Computed values

Crystal, Space group, Case, Method, Remark, Computed bandgap [eV], experiment
BaSrRhH5, Imm2, -1.2% uniaxial strain along [100], HSE, "doubtful: the k-points may have missed a band edge, or a crossing of bands", 1.03, -
SrSbS4, P-1, -, HSE, -, 1.80, -
triclinic silver dimolybdate, -, ε_biax = +1% in the (100) plane, r²SCAN+rVV10, -, 1.73, unstrained Ag2Mo2O7 (P-1): band gap 2.63 eV (diffuse reflectance)
Fe3CoNi8, C2/m, -, DFT-LDA, -, 0.00, -